DFT results

double perovskite Ba₂ZnWO₆ by r²SCANh -> average volume per atom 13.3 A^3/atom [experiment: volume = 13.37 Å³/atom (diffraction)]
Er1 Na1 O6 Ti2 (Pmn2₁) by r²SCANh -> average volume per atom 10.8 A^3/atom
Ba1 Cl6 Mg2 (P-31m) by r2SCAN -> average volume per atom 27.4 A^3/atom
cristobalite-type BAsO₄ (I-4) by r²SCAN+rVV10 -> average volume per atom 11.2 A^3/atom [experiment: volume = 11.26 Å³/atom (diffraction)]
Al4 Sc5 (P6₃/mcm) by PBEsol -> average volume per atom 19.9 A^3/atom
Ir1 La2 Li1 O6 (P2₁/c) by r2SCAN -> average volume per atom 12.3 A^3/atom [experiment: volume = 12.29 Å³/atom (diffraction)]
Mg7 Sn1 (P-6m2) by r2SCAN -> average volume per atom 22.5 A^3/atom
Pb6 S5 (C2/m) by r²SCAN+rVV10 -> average volume per atom 27.2 A^3/atom